Within optB86b-vdW, barium copper sulfur fluoride (BaCuSF) [P4/nmm] is found to have an a-axis lattice constant of 4.085 Å and a cell length c of 8.982 Å. When BaCuSF (P4/nmm) is measured, a = 4.123, c = 9.033 Å.

Within revPBE+D3, BaH2 [Pnma] is found to have an a-axis lattice constant of 6.709 Å, a cell parameter along the b axis of 4.128 Å and a cell length c of 7.768 Å. Measurements on it find a = 6.792, b = 4.168, c = 7.858 Å (diffraction, on the paper's own axes).

AgPd(IO₃)₃ [P1̄] was studied in RPBE (remark: it relaxed far from the starting structure), where its a-axis lattice constant equals 7.977 Å, its cell parameter along the b axis equals 9.388 Å, its cell length c equals 8.974 Å, its angle between the b and c axes equals 63.15 °, its β equals 80.05 ° and its lattice angle γ equals 87.48 °.

tetragonal dimanganese antimonide was studied in PBE, where its total magnetic moment per atom equals 0.45 Bohr magnetons per atom. As measured, Mn2Sb (P4/nmm) has a net moment of 0.58 μB/atom (roughly, on a bulk sample).

ThCr2Si2-type BaPd2As2 [I4/mmm] was studied in r2SCAN+D3, where its longitudinal sound speed equals 4.10 km/s, its transverse sound velocity equals 2.20 km/s and its Debye temperature θ_D equals 264 K. In experiments on BaPd2As2 (ThCr2Si2-type tetragonal, I4/mmm), the Debye temperature is 144 K (single crystal, calorimetric, specific heat).

BeTe [F-43m] was studied in r2SCAN+D4, where its a-axis lattice constant equals 5.636 Å. Experiment gives it a = 5.622 Å.

Within r2SCANh, cubic nickel oxide is found to have an orientation-averaged shear modulus G of 110 GPa, an isotropic modulus of elasticity E of 283 GPa, a polycrystalline Poisson's ratio ν of 0.287, an elastic stiffness c11 of 412 GPa, an elastic stiffness c12 of 126 GPa and an elastic stiffness c13 of 126 GPa. In experiments on it, the shear modulus is 90.8 GPa (at 298 K, from the elastic constants), the Young's modulus is 231.9 GPa (single crystal, 298 K), the Poisson's ratio is 0.28 (single crystal, 298 K), the C11 is 271 GPa (298 K, ultrasonic) and the C12 is 125 GPa (298 K, ultrasonic).

ilmenite iron(II) titanate was studied in vdW-DF-cx, where its total magnetic moment per atom equals 0.80 Bohr magnetons per atom.

Within PBE+D3, Ba₆Al₄(B₆O₁₃)(B₆O₁₄)(BO₃)₂ [P1̄] is found to have an a-axis lattice constant of 7.048 Å, a cell parameter along the b axis of 13.924 Å, a cell length c of 14.773 Å, an angle between the b and c axes of 86.55 °, a β of 89.07 ° and a lattice angle γ of 83.53 °.

Within HSE06, chalcopyrite zinc germanium phosphide (remark: without LO-TO splitting) is found to have an ω_max(Γ) of 402 cm^-1. Experimentally, it has a highest zone-centre phonon of 399 cm⁻¹ (optical phonon spectroscopy).

alpha-bismuth telluride was studied in r2SCANh, where its orientation-averaged shear modulus G equals 12.6 GPa, its isotropic modulus of elasticity E equals 31.3 GPa, its polycrystalline Poisson's ratio ν equals 0.242, its elastic stiffness c11 equals 63.8 GPa, its elastic stiffness c12 equals 16.7 GPa and its elastic stiffness c13 equals 10.0 GPa. When it is measured, the shear modulus is 18 GPa (polycrystal, 300 K, resonant ultrasound), the Young's modulus is 32 GPa, the C11 is 68.5 GPa (280 K, ultrasound), the C12 is 21.8 GPa (280 K, ultrasound) and the C13 is 27.04 GPa (single crystal, 300 K).

Within r²SCAN, orthorhombic aluminum tungstate (remark: the highest of several in any direction) is found to have a ν_LO(Γ) of 1059 cm^-1.